First-principles data

Task: estimate the GGA-PBE result for Pb$_2$SeS (P4/mmm, No. 123).
Answer: V/N 29 Å3/atom

Q: What does MACE-MPA-0 (machine-learned potential) give for TiGaSb (Fdd2)?
A: The V/N is 18 Å3/atom.

Q: What does GGA-PBEsol give for Ti$_3$Sr$_2$BaO$_9$ (P3m1, No. 156)?
A: The V/N is 12 Å3/atom.

Q: What does rev-vdW-DF2 give for SnAsSe$_3$ (R$\bar{3}$, No. 148)?
A: The V/N is 28 Å3/atom.

Task: estimate the r²SCAN+D3(BJ)-ATM result for Al$_2$GaInN$_4$ (I$\bar{4}$, No. 82).
Answer: V/N 12 Å3/atom

Task: estimate the Stillinger-Weber (force field) result for Cd$_5$S$_4$Se (Imm2, No. 44).
Answer: V/N 25 Å3/atom

Task: estimate the GGA-PBE result for Hg$_2$Na (P6/mmm, No. 191).
Answer: V/N 26 Å3/atom
Experiment gives it a volume of 23.58 Å³/atom (diffraction).

Task: estimate the GGA-PBEsol result for Hf$_2$ScC$_3$ (P$\bar{3}$m1, No. 164).
Answer: V/N 12 Å3/atom

Task: estimate the MACE-MPA-0 (machine-learned potential) result for Mo$_2$W$_3$Si$_{10}$ (Fmmm, No. 69).
Answer: V/N 14 Å3/atom

Task: estimate the AM05 result for Nb6C5N (P-31m).
Answer: V/N 11 Å3/atom

Q: What does PET-OMat-S (machine-learned potential) give for RbBC$_7$ (Amm2, No. 38)?
A: The V/N is 14 Å3/atom.

Task: estimate the MACE-MPA-0+D3(BJ) (machine-learned potential) result for Ti$_3$HfO$_8$ (Immm, No. 71).
Answer: V/N 11 Å3/atom

Q: What does MACE-MPA-0 (machine-learned potential) give for NiPtFeMn (P4mm, No. 99)?
A: The V/N is 13 Å3/atom.

Task: estimate the MACE-MPA-0 (machine-learned potential) result for TiZrHfN$_3$ (Imm2, No. 44).
Answer: V/N 11 Å3/atom

Task: estimate the GGA-PBEsol result for CdNa (Pmmn, No. 59).
Answer: V/N 24 Å3/atom

Task: estimate the r²SCAN result for Pd2IrNiSi8 (P2/m).
Answer: V/N 15 Å3/atom